{"formula": "ZnPb5MgTe7", "sg": "R3m", "xc": "r2SCAN", "calculated density [g/cm3]": 5.793, "avg. NN distance r_NN [angstrom]": 2.925, "unit-cell edge length a [angstrom]": 4.483, "c-axis lattice parameter [angstrom]": 99.76, "average Pb-site bond length (4 nearest neighbors) [angstrom]": 3.184}
{"formula": "GaIr2Nb", "sg": "I4/mmm", "xc": "PBEsol", "θ_D from the mean sound velocity [K]": 314.7}
{"formula": "Al2PdPtZr2", "sg": "P-6m2", "xc": "PET-OMAD-S (machine-learned potential)", "lowest optical-branch frequency at the BZ center (negative for an imaginary mode) [cm⁻¹]": 67.77}
{"formula": "Ag4Br2I3Cl3", "sg": "Cm", "xc": "HISS", "N(E) within ~0.4 eV of E_F [states/eV per atom]": 0.487}
{"formula": "chalcopyrite CuBS2", "xc": "r2SCAN", "unit-cell edge length a [angstrom]": 4.988, "c-axis lattice parameter [angstrom]": 9.034, "calculated density [g/cm3]": 4.092, "avg. NN distance r_NN [angstrom]": 2.026, "mean separation ⟨d⟩ between copper and its 4 closest neighbors [angstrom]": 2.262, "measured": "a = 5.044, c = 8.947 Å (powder X-ray diffraction)"}
{"formula": "MgAs2", "sg": "I4_122", "xc": "revTPSS", "volume per atom [A^3/atom]": 24.0}
{"formula": "B2 RhMn", "xc": "RPA@PBEsol", "remark": "doubtful: it includes the strain energy of another functional's geometry", "formation energy from the elements [eV per atom]": -0.33}
{"formula": "CdPb4S3Se2", "sg": "R3m", "xc": "PBEsol", "volume per atom [A^3/atom]": 25.4}
{"formula": "Al3PdTaTi", "sg": "Amm2", "xc": "PBEsol", "lowest optical-branch frequency at the BZ center (negative for an imaginary mode) [cm⁻¹]": 100.7, "electron-phonon coupling parameter": 0.335, "electron MFP at 300 K [nm]": 7.550}
{"formula": "Mg2SSe", "sg": "R-3m", "case": "-3% (0001) biaxial strain", "xc": "LDA", "E_strained − E_unstrained [meV atom⁻¹]": 16.93, "⟨σ_∥⟩ (tension positive) [GPa]": -5.141}
{"formula": "GaCuC4P2N2", "sg": "Cmm2", "xc": "r2SCAN", "harmonic mean of the directional hole effective masses [m₀]": 1.990, "Γ-point frequency of the computational cell's topmost phonon branch [cm⁻¹]": 2280}
{"formula": "HfPdNiAl", "sg": "F-43m", "xc": "PBEsol", "formation energy from the elements [eV per atom]": -0.70}